LDA gives ordered ZnGe0.5Si0.5Sb1.5As0.5 (P1) a V/N of 25.6 Å^3/atom. r²SCAN predicts that ordered Sr2Sb0.75As0.25 (Amm2) has a V/N of 36.7 Å^3/atom. LDA predicts that Rb3YI6 (R-3) has a V/N of 44.6 Å^3/atom. PET-OMAD-S (machine-learned potential) gives GeSi11 (Pmm2) a V/N of 20.2 Å^3/atom. r2SCAN+D4 predicts that Ag2H6N2IBr (Pm) has a V/N of 14.7 Å^3/atom. HSE06 gives TaRu2 intermetallic (P63/mmc) a V/N of 14.8 Å^3/atom. r2SCAN+rVV10 predicts that ordered SnCdS0.5TeSe0.5 (Pm) has a V/N of 27.4 Å^3/atom. PET-OMat-S (machine-learned potential) gives mercury tin bismuth phosphide (HgSnBiP) (I212121) a V/N of 32.5 Å^3/atom. PET-OMAD-S (machine-learned potential) gives Zn2BeSTe2 (P63mc) (-1.5% biaxial strain in the (11-20) plane) a V/N of 22.6 Å^3/atom. r²SCAN predicts that W2TaAl intermetallic (P42/mmc) has a V/N of 15.9 Å^3/atom. In the lab, unstrained CdSe (P63mc) shows a volume of 28.05 Å³/atom (diffraction). LDA predicts that zinc-blende CdSe (F-43m) (-1% biaxial strain in the (110) plane) has a V/N of 26.7 Å^3/atom. Experimentally, unstrained ScSe (Fm-3m) has a volume of 20.09 Å³/atom (diffraction). MS1 gives NaCl-type scandium monoselenide (+2% biaxial strain in the (001) plane) a V/N of 21.3 Å^3/atom. Experiment gives MnB (Pnma) a volume of 8.58 Å³/atom (diffraction). HSE06 gives FeB-type manganese monoboride (remark: doubtful) a V/N of 9.3 Å^3/atom. HSE06 gives MoPt4 intermetallic (I4/m) a V/N of 15.0 Å^3/atom. PBEsol gives V2CSn MAX phase (P63/mmc) a V/N of 13.1 Å^3/atom. PBEsol gives lithium silver aluminum telluride (LiAgAl2Te4) (I-4) a V/N of 29.6 Å^3/atom.